Computed values

compound	symmetry	method	volume [A^3/atom]	lab value
stannite copper cadmium tin sulphide	I-42m	r²SCAN	21.2	-
tetragonal Sc2O	I41/amd	r²SCAN	15.5	-
monoclinic Fe3Se4S2	Pm	r²SCAN	15.5	-
tetragonal Y5CS4	I4/m	GGA-PBEsol	19.6	-
tetragonal Ti4VGa3	I4/mmm	r²SCAN	15.3	-
tetragonal Y2Be2GeO7	P-421m	r²SCAN	10.9	volume 10.94 Å³/atom (diffraction)
monoclinic SrCoRuO5	C2/c	r²SCAN	12.8	-
monoclinic Ag2ZnSiO4	Pc	r²SCAN	13.0	volume 12.98 Å³/atom (diffraction)